Calculated properties

Ru5YZr4 (P4/mmm) / MACE-MPA-0 (machine-learned potential) / heat of formation -0.60 eV atom⁻¹
Hf2Ni (I4/mcm) / MACE-MPA-0 (machine-learned potential) / atomic volume 18.0 A^3/atom [measured: volume 17.95 Å³/atom (diffraction)]
CGe5Sn2 (Pm), neutral H interstitial (H(i)), calculated in a cell of 32 atoms / SG4 / electronic density of states near the Fermi level (within about 0.4 eV) 0.203 states/eV per atom
H2HfTe (R3m), (11-20) surface, slab thickness = 10.6 Å / HSE06 / electron affinity 3.54 eV
AuNi3Sn6 (R-3m), (11-20) surface, slab thickness = 4.3 Å / HSE06 / work function φ 4.45 eV
Mo2Re2S5Te3 (Pm) / r2SCAN+rVV10 / electronic density of states near the Fermi level (within about 0.4 eV) 0.397 states/eV per atom
K2NaFeO3 (Cmme), Br substituting for O (next to 1 Fe), 1 in 12 / r²SCAN / energy of substitution 1.41 eV
Cl6NbRb2 (Fm-3m), (111) surface, slab thickness = 23.0 Å / r²SCAN / mean nearest-neighbor separation 2.662 angstrom / geometric slab thickness excluding atomic radii 20.24 angstrom / minimum nearest-neighbour distance 2.410 angstrom
CrLiO7P2 (P21), N-for-O substitution (N(O)) (site 1 of 7), on 1 of 28 sublattice sites / PBEsol / net magnetic moment of the simulation cell (spin only) 11 Bohr magnetons / maximum site-projected spin moment 2.492 Bohr magnetons
As2Sn2Te5 (P-3m1), Bi-for-Te substitution (Bi(Te)) (next to 3 As), on 1 of 20 sublattice sites / PET-MAD-S 1.6 (machine-learned potential) (remark: doubtful: it includes the strain energy of another functional's geometry) / energy of substitution -0.02 eV
AgCu6 (Immm) / r²SCAN / heat of formation 0.06 eV atom⁻¹
Mo2SSeTe2 (Cm), 2D slab, layer count 3 / r2SCAN+D3(BJ) / cleaving energy 0.47 J m-2